DFT results

crystal & space group & measured & functional & result \\
\hline
K2Cu(SeO4)2 & P-1 & - & r²SCAN & convex hull distance ΔE_hull 0.0 meV/atom; E_coh 3.74 eV per atom; volumetric mass density 3.05 g cm⁻³ \\
Y2AlGe2 & Immm & - & r²SCAN & Vzz at the Y nucleus -1.82 ×10²¹ V/m²; EFG asymmetry parameter η at the Y site 0.78; Vzz at the Al nucleus -2.26 ×10²¹ V/m²; EFG asymmetry parameter η at the Al site 0.57; size of the Al NMR quadrupolar coupling CQ 8.00 MHz; max. NQR freq. (Al) 2.27 MHz \\
Ca4IrO6 & R-3c & ordered moment 0.42 μB (for Ir, taking the moments' arrangement from a calculation, at 4 K, by neutron diffraction, on a powder) & HSE06 & largest sphere-integrated Ir moment magnitude 0.50 Bohr magnetons \\
PtZn2 & Cmcm & - & r²SCAN & ΔHf -0.51 eV per atom \\
Mg2MnMoO6 & P1 & - & r2SCAN+U & spin splitting between the valence band edges 2.00 eV; CBM offset between the two spin channels 1.20 eV \\
Sr4Ti4O11 & Amm2 & - & HSE06 & largest sphere-integrated Ti moment magnitude 0.27 Bohr magnetons \\
NiP2Se6 & C2 & - & r2SCAN+rVV10 shifted to the HSE06 gap & index of refraction at 18° to the a-axis for a wavelength of 589 nm 1.92; b-axis refractive index at 589 nm 2.30; n at 589 nm along the indicatrix axis 34° from the crystallographic c axis 2.42 \\
CaIn2SnTe4 & P2/m & - & r2SCAN+rVV10 & Ca 3d PDOS at EF (states/eV/Ca atom) 0.28; In 5s PDOS at EF (states/eV/In atom) 0.63; In 5p PDOS at EF (states/eV/In atom) 0.068; Sn 5s PDOS at EF (states/eV/Sn atom) 0.11; Sn 5p PDOS at EF (states/eV/Sn atom) 0.28; Te 5s PDOS at EF (states/eV/Te atom) 0.016 \\